{"formula": "Sc2AlInN4", "sg": "Pm", "xc": "PET-OMAD-S (machine-learned potential)", "E_f [eV atom⁻¹]": -1.21}
{"formula": "ordered ZnS0.5Te0.5", "sg": "I-42d", "xc": "WC", "remark": "doubtful: it includes the strain energy of another functional's geometry", "E_f [eV atom⁻¹]": -0.57}
{"formula": "enargite-type copper selenophosphate", "case": "substitutional Ti on the Cu site (TiCu) (site 1 of 2), 1 in 12", "xc": "HSE06", "theoretical max. energy gap near EF [eV]": 0.362, "theoretical E_LUMO − E_HOMO [eV]": 0.000, "lab value": "Cu3PSe4 (Pmn21): optical gap 1.4 eV (at room temperature, by diffuse reflectance, on a powder)"}
{"formula": "Sc3Se2", "sg": "Pnma", "case": "W substituting for Sc (site 2 of 3), 1 in 24", "xc": "HSE06", "electronic density of states near the Fermi level (within about 0.4 eV) [states/eV per atom]": 0.401}
{"formula": "ScMn3Ni8", "sg": "P3m1", "case": "Zn substituting for Ni (site 1 of 4), 1 in 24", "xc": "PBEsol", "energy of substitution [eV]": -0.14}
{"formula": "MoFe4", "sg": "I4/m", "case": "(110) facet, 13.5 Å film", "xc": "PBEsol", "electronic density of states near the Fermi level (within about 0.2 eV) [states/eV per atom]": 0.855, "degree of spin polarisation around EF [%]": -6.17, "max. atomic spin moment ms [Bohr magnetons]": 2.552}
{"formula": "FrLuSe2", "case": "(11-20) thin film, about 8 Å thick (on the ordered crystal's own axes)", "xc": "HSE06", "CBM depth below vacuum [eV]": 1.88}
{"formula": "La8Ag2Al", "sg": "C2/m", "case": "(010) facet, 7.7 Å film", "xc": "BLYP", "remark": "doubtful: the cells may differ in a second way, such as a distortion that only some of them made, so their differences needn't come from the stated change", "electronic density of states near the Fermi level (within about 0.2 eV) [states/eV per atom]": 1.449}
{"formula": "Pd13Cu3", "sg": "Amm2", "case": "substitutional Pt on the Pd site (PtPd) (site 3 of 7), 1 in 26", "xc": "r²SCAN+rVV10", "remark": "doubtful: it includes the strain energy of another functional's geometry", "energy of substitution [eV]": -0.15}
{"formula": "GaSnBi", "sg": "I4mm", "case": "(110) facet, 12.2 Å film", "xc": "HISS+SOC", "theoretical electronic band gap [eV]": 0.00}
{"formula": "TlF3", "sg": "Pnma", "case": "(010) surface, 7.1 Å film", "xc": "PBEsol", "valence band maximum below the vacuum level [eV]": 9.63}
{"formula": "Ta4Ni3", "sg": "Cmmm", "case": "neutral Ni-on-Ta antisite (NiTa) (14-fold site), 28-atom cell, Ni-rich", "xc": "HSE06", "remark": "doubtful: it includes the strain energy of another functional's geometry", "energy of formation [eV]": -0.10}
{"formula": "K2H2MnOF5", "sg": "P21/m", "case": "N substituting for O, 1 in 4", "xc": "r²SCAN", "remark": "not the ground state; doubtful", "theoretical max. energy gap near EF [eV]": 1.259}
{"formula": "Mo3GeSi5", "sg": "Imm2", "case": "(010) facet, 14.4 Å film", "xc": "PBEsol", "electronic density of states near the Fermi level (within about 0.2 eV) [states/eV per atom]": 0.441}
{"formula": "Rb2K2BeAs2", "sg": "R-3m", "case": "(11-20) facet, 5.7 Å film", "xc": "PBEsol", "CBM depth below vacuum [eV]": 1.38}
{"formula": "PdCuGa", "sg": "I4mm", "xc": "PBEsol", "theoretical electronic band gap [eV]": 0.00}
{"formula": "CdSnSeTe", "sg": "R3m", "case": "two-dimensional (2D) nanosheet, 1 layer", "xc": "rev-vdW-DF2", "E_f [eV atom⁻¹]": -0.13}
{"formula": "Nb8N", "sg": "P42/mnm", "case": "substitutional S on the N site (SN), 1 in 4", "xc": "PBEsol", "electronic density of states near the Fermi level (within about 0.4 eV) [states/eV per atom]": 0.841}
{"formula": "NbW2ReSe8", "sg": "Imm2", "case": "neutral W vacancy, 24-atom cell, from the pure elements", "xc": "rVV10", "energy of formation [eV]": 3.81}
{"formula": "high-pressure delta-vanadia", "xc": "PBE0", "theoretical max. energy gap near EF [eV]": 3.539, "theoretical E_LUMO − E_HOMO [eV]": 3.539, "lab value": "V2O5 (orthorhombic alpha-V2O5, Pmmn): optical gap 2.47 eV (powder, UV-Vis absorption)"}
{"formula": "MnFe6Ga", "sg": "P-6m2", "case": "neutral Fe vacancy (site 2 of 2), 24-atom cell", "xc": "r²SCAN", "electronic density of states near the Fermi level (within about 0.4 eV) [states/eV per atom]": 0.666, "degree of spin polarisation around EF [%]": -50.49, "total magnetic moment per cell [Bohr magnetons]": 57.3, "max. atomic spin moment ms [Bohr magnetons]": 3.914}
{"formula": "Ta7Fe6", "sg": "R-3m", "case": "(10-11) facet, 4.2 Å film", "xc": "PBEsol", "electronic density of states near the Fermi level (within about 0.2 eV) [states/eV per atom]": 1.323, "degree of spin polarisation around EF [%]": -11.23, "max. atomic spin moment ms [Bohr magnetons]": 2.310}
{"formula": "ordered Ga0.5Al1.5NP", "sg": "P3m1", "case": "substitutional B on the Ga site (BGa), 1 in 4", "xc": "r²SCAN+D3(BJ)", "remark": "doubtful: the cell isn't fully relaxed", "energy of substitution [eV]": -0.33}
{"formula": "FeIrCo4", "sg": "Pmmm", "case": "(110) facet, 6.2 Å film", "xc": "HSEsol", "remark": "not the ground state", "theoretical electronic band gap [eV]": 0.00}
{"formula": "Ta3CrC4", "sg": "P4/mmm", "case": "V substituting for Cr, 1 in 4", "xc": "r²SCAN", "electronic density of states near the Fermi level (within about 0.4 eV) [states/eV per atom]": 0.365, "degree of spin polarisation around EF [%]": 22.30, "total magnetic moment per cell [Bohr magnetons]": 7.97, "max. atomic spin moment ms [Bohr magnetons]": 2.549}
{"formula": "Sc2MnC2", "sg": "C2/m", "xc": "PBEsol", "incompressibility [GPa]": 144}
{"formula": "full-Heusler HfCo2Ga", "case": "neutral Hf-on-Ga antisite (HfGa), 32-atom cell, from the pure elements", "xc": "PBEsol", "energy of formation [eV]": 1.00}
{"formula": "Bi2SSeI2", "case": "Cl substituting for I (site 2 of 2) in a sheet, 1 in 12", "xc": "SevenNet-0 (machine-learned potential)", "energy of substitution [eV]": -0.64}
{"formula": "Nb3GaC2", "sg": "P63/mmc", "case": "substitutional Si on the Ga site (SiGa), 1 in 8", "xc": "PBEsol", "energy of substitution [eV]": 0.07}
{"formula": "Sc2InF7", "sg": "Cmmm", "xc": "r²SCAN", "average volume per atom [Å3/atom]": 14.4}
{"formula": "BiTaO4 (bismuth orthotantalate)", "sg": "P-1", "case": "substitutional Zr on the Bi site (ZrBi) (site 2 of 2), 1 in 4", "xc": "LDA", "theoretical max. energy gap near EF [eV]": 3.067, "theoretical E_LUMO − E_HOMO [eV]": 0.000, "lab value": "undoped BiTaO4 (P-1): band gap 2.77 eV (powder, UV-visible diffuse reflectance)"}
{"formula": "KNa2VO4", "sg": "I-42m", "case": "(100) facet, 14.3 Å film", "xc": "r²SCAN+rVV10", "surface energy [J m⁻²]": 0.69}